Simulation summary

## cobalt nickel silicide Co<sub>2</sub>NiSi<sub>6</sub> (Immm), (100) face, 7.6 Å thick layer
PW91 results
electron work function: 5.04 eV

## HfPt<sub>3</sub>S<sub>3</sub>Se<sub>5</sub>, nanosheet
DFT-HSE06 results
remark: doubtful
conduction band minimum below the vacuum level: 4.58 eV

## sodium lithium iodide NaLi<sub>3</sub>I<sub>4</sub> (Pm-3m)
DFT-PBEsol results
ρ: 4.130 g cm⁻³
⟨d<sub>NN</sub>⟩: 3.026 Å
cell parameter a: 6.052 Å
avg. distance from Na to its 6 NNs: 3.026 Å
avg. distance from Li to its 6 NNs: 3.026 Å

## HfWO4 (Cmmm), (010) surface, 6.9 Å film
DFT-PBE results
electron work function: 3.70 eV

## BaAg2SnS4 (I222), (010) surface, 10.7 Å film
DFT-r2SCAN results
conduction band minimum below the vacuum level: 3.99 eV

## β-TaNO
BLYP results
calculated E<sub>g</sub> (direct): 2.237 eV
experiment: smallest direct gap = 2.67 eV (powder, optical)

## Cu, (111) film, about 10 Å thick, with Ni for the outermost Cu
DFT-PBEsol results
remark: doubtful
spin polarization near E<sub>F</sub>: -45.03 %
largest atomic spin magnetic moment: 0.320 μB

## stishovite (silicon(IV) oxide) (P4<sub>2</sub>/mnm), (110) face, 15.0 Å thick layer
PBE+D3(BJ) results
remark: doubtful: it includes the strain energy of another functional's geometry
surface energy per unit area: 1.56 J m⁻²
experiment: SiO2 (phase not stated): mean surface energy = 0.2577 J/m² (powder, filler surface in air, sum of dispersion and polar components, gravimetric wetting measurement)

## TiTaNb2C4 (P4mm)
DFT (LDA) results
density of electronic states g(E) within roughly 0.2 eV on either side of the Fermi level: 0.342 states/eV per atom

## rubidium potassium chloride RbKCl<sub>2</sub> (P4/mmm), (110) face, 6.3 Å thick layer
DFT-PBE results
calculated band gap E<sub>g</sub>: 5.02 eV

## cubic double perovskite barium magnesium rhenium oxide, neutral vacancy on the Ba sublattice, 30-atom supercell
DFT-PBE results
total spin moment per cell: 0.015 μB
largest atomic spin magnetic moment: 0.009 μB

## rock salt sodium fluoride
revPBE results
atomic volume: 13.9 Å3/atom
experiment: volume = 12.44 Å³/atom (303 K, diffraction)

## Nb<sub>4</sub>CN<sub>3</sub> (P-3m1), neutral vacancy on the N sublattice (site 2 of 2), 32-atom host supercell, chemical potentials taken from the elemental phases
DFT-PBEsol results
ΔE<sub>f</sub>: 2.92 eV

## barium copper ruthenium arsenide BaCuRuAs<sub>2</sub> (I-4m2), La on the Ba site, 1 in every 5 substituted
PET-OMat-S (machine-learned potential) results
energy of substitution: -0.11 eV

## MgGeN<sub>2</sub> (magnesium germanium nitride) (P3m1), (11-20) face, 6.5 Å thick layer
DFT-PBE results
surface energy per unit area: 1.06 J m⁻²

## β-Sn (I41/amd), (110) surface, 4.1 Å film
RPBE results
electron work function: 4.27 eV
experiment: Sn (I41/amd): work function = 4.4 eV (W0 in W = W0 + alpha T, extrapolated to 0 K, thermionic emission)